## full-Heusler SnZrCo2
DFT (r2SCAN) results
mean atomic volume: 15.3 Å³ per atom
measured: volume 15.13 Å³/atom (diffraction)